Simulation summary

formula & symmetry & case & functional & remark & result & observed \\
\hline
Au2 Pt1 Ti3 & P4/mmm, No. 123 & lattice parameters set to Sc$_{3}$PtAu$_{2}$ values & DFT-LDA & - & mean density of states in a window of roughly ±0.2 eV centred on E$_{F}$ 1.717 states/eV per atom & - \\
Li1 O6 Ru1 Y2 & P2$_{1}$/c, No. 14 & - & DFT (PBEsol) & doubtful: the gap is so narrow that the bands may be inverted & directional harmonic mean hole mass ⟨1/m$_{h}$*⟩⁻¹ 2.151 m0 & - \\
CS2 & Pbcn & at 2 GPa & DFT-LDA & - & enthalpy difference with respect to the P42/mnm structure -13.37 meV atom⁻¹ & - \\
Mo2 S2 Se1 Te5 W2 & Cm, No. 8 & biaxially strained by +3% in the (001) plane & CHGNet 0.3.0+D3(BJ) (machine-learned potential) & - & E(ε) − E(0) 12.84 meV atom⁻¹; mean biaxial stress (tension positive) 2.577 GPa & - \\
Ba1 Cu1 P1 Se4 & I$\bar{4}$, No. 82 & - & hybrid DFT (HSE06) & - & V/N 30.5 A^3/atom & - \\
Hg1 Na4 P2 & R$\bar{3}$m, No. 166 & +1.5% axial strain in the [0001] direction & DFT (PBEsol) & - & V/N 26.1 A^3/atom & unstrained Hg1 Na4 P2 (R-3m): volume = 26.32 Å³/atom (diffraction) \\
C$_{6}$H$_{6}$N$_{4}$O$_{2}$ & P$\bar{1}$, No. 2 & biaxially strained by +1% in the (100) plane & r2SCAN+D3(BJ) & doubtful & directional harmonic mean hole mass ⟨1/m$_{h}$*⟩⁻¹ 5.242 m0 & - \\
cadmium metasilicate & P2$_{1}$/c, No. 14 & - & HSEsol & doubtful & directional harmonic mean hole mass ⟨1/m$_{h}$*⟩⁻¹ 4.254 m0 & - \\
Na2CaBe2F8 & R-3m & - & PET-MAD-S 1.6 (machine-learned potential) & - & G$_{VRH}$ 21.92 GPa; Young's modulus (Voigt–Reuss–Hill average) 58.79 GPa; c$_{11}$ 94.03 GPa; c$_{12}$ 43.56 GPa; c$_{13}$ 36.89 GPa; c$_{33}$ 135.6 GPa & - \\
Al2 Fe9 Si1 & P$\bar{3}$m1, No. 164 & - & HISS & doubtful: the run may have ended in a false, metastable or unconverged electronic or spin state & total magnetic moment per atom 2.03 μ_B/atom & - \\
Ni2 Np1 & R$\bar{3}$m, No. 166 & - & SCAN+rVV10 & doubtful: it includes the strain energy of another functional's geometry & formation energy 0.02 eV per atom & - \\
Co1 Fe1 Ni1 Pd1 & P2/m, No. 10 & - & DFT (PBEsol) & - & total magnetic moment per atom 1.39 μ_B/atom & Co1 Fe1 Ni1 Pd1 (alloy, Fm-3m): saturation moment per atom = 1.453 μB (50 K, isothermal magnetization) \\
β-tungsten trioxide & Pbcn, No. 60 & - & TASK & - & calculated min. direct gap 2.362 eV & WO3 (P21/c): smallest direct gap = 3.5 eV (direct optical gap, photoelectrochemical) \\
Zr2Ti2C3 & C2/m & +4.5% shear strain between [001] and [010] & PET-OMAD-S (machine-learned potential) & - & E(ε) − E(0) 11.39 meV atom⁻¹; shear stress 6.050 GPa & - \\
Ag1 Ba1 Zn2 & R$\bar{3}$m, No. 166 & - & PET-OMat-S (machine-learned potential) & - & formation energy -0.21 eV per atom & - \\
RbAgF6 & R-3 & - & DFT (PBEsol) & without LO-TO splitting & highest optical phonon frequency at Γ 618 cm⁻¹ & - \\
CO2 & Pbcn & at 3 GPa & HSE06+D3 & - & V/N 12.4 A^3/atom & CO2 (Pa-3) at ambient pressure: volume = 14.82 Å³/atom (150 K, diffraction) \\
manganese telluride & P6$_{3}$/mmc, No. 194 & biaxially strained by -1% in the (0001) plane & DFT-LDA & - & V/N 21.3 A^3/atom & unstrained MnTe (P63/mmc): volume = 24.89 Å³/atom (diffraction) \\
Co2 Np1 Si2 & I4/mmm, No. 139 & - & DFT (PBEsol) & not the ground state & V/N 14.1 A^3/atom & - \\
Hg1 Se1 Te1 Zn1 & Cc, No. 9 & - & DFT (PBEsol) & - & ρ$_{calc}$ 6.976 g/cm3; average distance from each atom to its closest neighbor 2.551 Å; lattice parameter a 8.633 Å; b-axis length 8.630 Å; unit-cell parameter c 7.387 Å; β angle of the conventional unit cell 125.2 degrees & - \\
Cu1 Ni1 Y1 & Pmma, No. 51 & biaxially strained by +2% in the (100) plane & DFT-LDA & - & mean density of states in a window of roughly ±0.2 eV centred on E$_{F}$ 0.595 states/eV per atom; E(ε) − E(0) 3.284 meV atom⁻¹; mean biaxial stress (tension positive) 1.751 GPa & - \\
Ti2PSb & P63/mmc & +2% uniaxial strain along [11-20], other dimensions held & DFT (r2SCAN) & - & mean density of states in a window of roughly ±0.2 eV centred on E$_{F}$ 0.378 states/eV per atom; E(ε) − E(0) 3.960 meV atom⁻¹; uniaxial stress (+ tensile, − compressive) 3.720 GPa & - \\
Pu1 Rh2 Si2 & I4/mmm, No. 139 & biaxially strained by +3% in the (100) plane & rVV10 & not the ground state & mean density of states in a window of roughly ±0.2 eV centred on E$_{F}$ 1.146 states/eV per atom; spin polarization ratio near the Fermi energy 60.07 %; largest on-site spin moment 5.054 Bohr magnetons & - \\
Al1 Cu1 & Pm$\bar{3}$m, No. 221 & lattice parameters set to NiAl values & DFT (r2SCAN) & without LO-TO splitting & highest optical phonon frequency at Γ 316 cm⁻¹ & - \\